{"compound": "Al2CoRu", "space_group": "I4/mmm", "system": "under uniaxial strain of -1% in the [100] direction", "method": "PBEsol", "volume [Å³ per atom]": 12.2}
{"compound": "Au3AgIn", "space_group": "P3m1", "system": "+2% biaxial strain in the (0001) plane", "method": "LDA", "volume [Å³ per atom]": 19.7}
{"compound": "SbTe", "space_group": "Fm-3m", "method": "PBEsol", "volume [Å³ per atom]": 30.0}
{"compound": "wurtzite GaN", "space_group": "P63mc", "system": "-2% biaxial strain in the (0001) plane", "method": "PBE", "volume [Å³ per atom]": 11.4, "measured": "unstrained GaN (P63mc): volume = 11.52 Å³/atom (diffraction)"}
{"compound": "F4LiSc", "space_group": "R-3m", "method": "SevenNet-0 (machine-learned potential)", "volume [Å³ per atom]": 11.5}
{"compound": "ordered Cd0.5Zn0.5Se", "space_group": "P-4m2", "method": "Stillinger-Weber (force field)", "volume [Å³ per atom]": 25.1}
{"compound": "CsCl-type LiAg", "space_group": "Pm-3m", "method": "PBEsol", "volume [Å³ per atom]": 15.0, "measured": "volume = 15.90 Å³/atom (diffraction)"}
{"compound": "ReS3SeSn", "space_group": "P3m1", "method": "r²SCAN+D3(BJ)", "volume [Å³ per atom]": 20.8}
{"compound": "B6TaW2", "space_group": "P6/mmm", "method": "PBEsol", "volume [Å³ per atom]": 8.8}
{"compound": "w-BN", "space_group": "P63mc", "method": "r²SCAN+D4", "volume [Å³ per atom]": 5.9, "measured": "BN (F-43m): volume = 5.91 Å³/atom (diffraction)"}
{"compound": "Hf2KLaO6", "space_group": "Pmm2", "method": "SevenNet-0 (machine-learned potential)", "volume [Å³ per atom]": 14.1}
{"compound": "O5TiW", "space_group": "Pmc21", "method": "rev-vdW-DF2", "volume [Å³ per atom]": 15.1}
{"compound": "Fe3La4O10", "space_group": "I4/mmm", "method": "MACE-MPA-0 (machine-learned potential)", "volume [Å³ per atom]": 13.1}
{"compound": "Al2BInSb4", "space_group": "Pmm2", "method": "revPBE", "volume [Å³ per atom]": 29.0}
{"compound": "L12 Ni3Fe", "space_group": "Pm-3m", "method": "PBEsol", "volume [Å³ per atom]": 10.6, "measured": "volume = 11.14 Å³/atom (diffraction)"}
{"compound": "CoNiSi4", "space_group": "R-3m", "system": "-0.75% uniaxial strain along [0001]", "method": "GFN1-xTB (tight binding)", "volume [Å³ per atom]": 14.1}
{"compound": "willemite-II N4Si3", "system": "ε_biax = -3% in the (111) plane", "method": "BLYP", "volume [Å³ per atom]": 9.6, "measured": "unstrained N4Si3 (P63/m): volume = 10.40 Å³/atom (295 K, diffraction)"}
{"compound": "ordered Zr0.25Ti0.75Si", "space_group": "Pm", "system": "ε_biax = -1% in the (001) plane", "method": "LDA", "volume [Å³ per atom]": 14.8}
{"compound": "ordered In1.5Al0.5BN3", "space_group": "Cm", "system": "P = 10 GPa", "method": "PBEsol", "volume [Å³ per atom]": 10.4}
{"compound": "InN3ScY", "space_group": "I4mm", "method": "PBEsol", "volume [Å³ per atom]": 12.8}
{"compound": "FeMn3Ni4", "space_group": "P4/mmm", "system": "ε_biax = -1% in the (001) plane", "method": "PET-OMat-S (machine-learned potential)", "volume [Å³ per atom]": 11.9}
{"compound": "Fe2CoNi", "space_group": "P4mm", "method": "PBEsol", "volume [Å³ per atom]": 10.8}
{"compound": "LaLuO3", "space_group": "P3m1", "system": "ε_biax = -2.4% in the (0001) plane", "method": "SCAN", "volume [Å³ per atom]": 14.0}
{"compound": "wurtzite OZn", "system": "ε_biax = +1.5% in the (0001) plane", "method": "Tersoff (force field)", "volume [Å³ per atom]": 12.0, "measured": "unstrained OZn (P63mc): volume = 11.90 Å³/atom (293 K, diffraction)"}